DFT results

formula & space group & theory & calculated band gap [eV] & experiment \\
\hline
SrNbNO2 & P4/mmm & MN12-SX & 1.45 & SrNbNO2 (alloy, I4/mcm): band gap = 1.9 eV (optical absorption edge) \\